First-principles data

1. HfTaN2 (P-6m2), pressurized to 2 GPa: DFT (PBEsol) volume 10.8 Å³ per atom
2. ordered W0.5Mo0.5N (Cc), -2% (001) biaxial strain: SevenNet-0 (machine-learned potential) volume 10.1 Å³ per atom
3. zinc-blende GaP (F-43m): AM05 volume 20.5 Å³ per atom [experiment: volume = 20.24 Å³/atom (diffraction)]
4. B20 CoSi (P213): PET-MAD-S 1.6 (machine-learned potential) volume 10.5 Å³ per atom